{"compound": "Al₄IrPt₂", "space_group": "C2/m", "method": "DFT-r2SCAN", "density of states within about 0.2 eV of the Fermi level [states/eV per atom]": 0.305}
{"compound": "AgCuSe₄SnZn", "space_group": "P1", "method": "DFT-HSE06", "energy of formation [eV/atom]": -0.50}
{"compound": "Al₂N₅Sc₂Y", "space_group": "C2/m", "system": "+1% equibiaxial strain in (001)", "method": "DFT-r2SCAN", "longest distance from Sc to its first shell of neighbours [Å]": 2.349, "strain normal to the (001) plane [%]": -0.385}
{"compound": "AlC₂N₂V₃", "space_group": "P6̄m2", "method": "PBEsol+DMFT", "largest lasting moment of a d shell in the paramagnet [μB]": 0.316, "largest instantaneous moment of a d shell [μB]": 1.764, "mass enhancement of the quasiparticles": 1.350}
{"compound": "C₁₈H₁₀Cl₂O₂S₂", "space_group": "P1̄", "system": "under 2 GPa", "method": "GW (G0W0@HSE06)", "calculated smallest direct gap [eV]": 3.052, "expt.": "C18H10Cl2O2S2 (P-1) at ambient pressure: optical gap = 2.08 eV (295 K, optical spectroscopy)"}
{"compound": "Kr", "space_group": "Fm-3m", "method": "PBEsol+D3(BJ)", "volume [Å³/atom]": 45.5}
{"compound": "PbS₂Zn", "space_group": "I4̄2d", "method": "DFT-HSE06", "remark": "doubtful: it relaxed to a cell whose proportions differ from the given one's by over 8%", "mean electron mass [m_e]": 0.50}
{"compound": "BiPd₂Te₃", "space_group": "P3̄m1", "method": "rev-vdW-DF2", "energy of formation [eV/atom]": -0.30}
{"compound": "Fe2CuPdTe8", "space_group": "C2/m", "method": "DFT (LDA)", "net moment [μB/atom]": 0.03}
{"compound": "C₁₀H₁₀F₆IN₂P", "space_group": "C2/m", "system": "-0.5% equibiaxial strain in (100)", "method": "HSE06+D3(BJ)", "remark": "doubtful", "mean electron mass [m_e]": 2.27}
{"compound": "AlIn₃N₆Sc₂", "space_group": "P3m1", "system": "+2.4% equibiaxial strain in (0001)", "method": "DFT-PBEsol", "volume [Å³/atom]": 11.8}
{"compound": "Cs4CdAs2", "space_group": "R-3m", "method": "vdW-DF3-opt2", "hole mass (harmonic mean over directions) [m_e]": 1.141}
{"compound": "Co₅Pb", "space_group": "Cmmm", "system": "FM state", "method": "PBEsol+SOC", "net moment [μB/atom]": 1.09}
{"compound": "BaCrO₄", "space_group": "I4₁/a", "system": "under 2.5 GPa", "method": "DFT-PBEsol", "volume [Å³/atom]": 14.8, "expt.": "BaCrO4 (Pnma) at ambient pressure: volume = 15.38 Å³/atom (diffraction)"}
{"compound": "AlB₂N₂P", "space_group": "P3m1", "system": "using the GaB₂N₂P cell parameters", "method": "DFT-r2SCAN", "calculated smallest direct gap [eV]": 1.052}
{"compound": "Al₅AsGaN₅", "space_group": "P1", "method": "DFT-PBEsol", "bulk modulus [GPa]": 160}